With PET-MAD-S 1.6 (machine-learned potential), we obtain for fcc copper a cell volume per atom of 11.5 Å³/atom. Experimentally, it has a volume of 11.50 Å³/atom (diffraction).